[r²SCAN+D3(BJ)-ATM] Si2C3 (Imma), +2.4% biaxial strain in the (010) plane: mean atomic volume = 11.5 Å³/atom
[MEAM (force field)] cubic Co₇Al (Fm-3m), +2.25% equibiaxial strain in (001): mean atomic volume = 12.1 Å³/atom
[r²SCAN+D3(BJ)] orthorhombic PbH₃BrClF (Pnma): mean atomic volume = 21.0 Å³/atom
[revTPSS] WRu2Pt (Amm2), -2% biaxial strain in the (001) plane: mean atomic volume = 14.0 Å³/atom
[DFT (PBEsol)] trigonal HfMo₃V₂N₆ (P3m1): mean atomic volume = 9.6 Å³/atom
[DFT (PBEsol)] tetragonal TiRh₄Al₅ (P4/mmm), -2.25% equibiaxial strain in (001): mean atomic volume = 13.5 Å³/atom
[DFT (PBEsol)] orthorhombic Pt₂FeCo (Imm2): mean atomic volume = 13.3 Å³/atom
[r2SCAN meta-GGA] Co4AuGa5 (P4/mmm): mean atomic volume = 12.6 Å³/atom
[BEEF-vdW] tetragonal CaSi₄O₄ (I4₁/amd): mean atomic volume = 21.9 Å³/atom
[r2SCAN meta-GGA] cubic FrKLaAgCl₆ (F-43m): mean atomic volume = 32.7 Å³/atom
[HSE06+D3] triclinic Sb₄O₂S₂TeSe (P-1), P-1 chemical order, 100% hetero-pairs: mean atomic volume = 24.1 Å³/atom
[DFT (PBEsol)] cubic Pd₂CuAl (Fm-3m): mean atomic volume = 13.4 Å³/atom
[r²SCAN+rVV10] hexagonal SbS (P6₃/mmc): mean atomic volume = 22.3 Å³/atom
[DFT-LDA] Ca2AuO2I (R-3m), +1.5% biaxial strain in the (10-10) plane: mean atomic volume = 20.3 Å³/atom
[DFT (PBEsol)] orthorhombic ZrNb₂Ti₃Ge₂Si (Amm2): mean atomic volume = 16.4 Å³/atom
[PET-OMat-S (machine-learned potential)] orthorhombic Na₂AgAuTe₂ (Pmmn): mean atomic volume = 27.6 Å³/atom
[PET-OMat-S (machine-learned potential)] Fe2Pd9Cu (P4/mmm): mean atomic volume = 14.6 Å³/atom
[DFT (PBEsol)] PbMn5S6 (P3m1): mean atomic volume = 22.1 Å³/atom
[r2SCAN meta-GGA] ZrHf4Co (P4/mmm), +2.4% uniaxial strain along [001]: mean atomic volume = 20.2 Å³/atom
[r²SCAN+rVV10] Ba2VO3H (Immm): mean atomic volume = 14.7 Å³/atom
[HSE06 hybrid DFT] β-cristobalite SiO2 (I-42d), +2.4% biaxial strain in the (100) plane: mean atomic volume = 16.4 Å³/atom [measured: unstrained SiO2 (P3221): volume 12.57 Å³/atom (diffraction)]
[r2SCAN meta-GGA] hexagonal MgSc₂SnO₆ (P-6m2): mean atomic volume = 12.0 Å³/atom
[DFT (PBEsol)] cubic MoFeCoGe (F-43m): mean atomic volume = 12.3 Å³/atom
[r2SCAN meta-GGA] hexagonal In₄SnC₂Te (P-6m2): mean atomic volume = 20.2 Å³/atom
[HSE06 hybrid DFT] Ga3BPAs2Sb (P1): mean atomic volume = 20.8 Å³/atom
[PET-OMAD-S (machine-learned potential)] tetragonal V₂B (I4/mcm), under 5 GPa pressure: mean atomic volume = 10.0 Å³/atom
[SevenNet-0+D3(BJ) (machine-learned potential)] orthorhombic Sr₂CaNP (Imma): mean atomic volume = 23.3 Å³/atom
[HSE06 hybrid DFT] hexagonal KHF₂ (P6₃/mmc): mean atomic volume = 17.4 Å³/atom [measured: KHF2 (I4/mcm): volume 13.68 Å³/atom (diffraction)]
[DFT (PBEsol)] trigonal TiSn₂O₆ (P312): mean atomic volume = 11.4 Å³/atom
[PET-OMAD-S (machine-learned potential)] Nb4GaC3 (P63/mmc): mean atomic volume = 12.6 Å³/atom
[DFT-LDA] triclinic C₁₀H₈N₂S (P-1), under 1.5 GPa pressure: mean atomic volume = 8.5 Å³/atom [measured: C10H8N2S (P-1) at ambient pressure: volume 10.49 Å³/atom (120 K, diffraction)]
[MACE-MPA-0 (machine-learned potential)] NpS (Pm-3m): mean atomic volume = 19.6 Å³/atom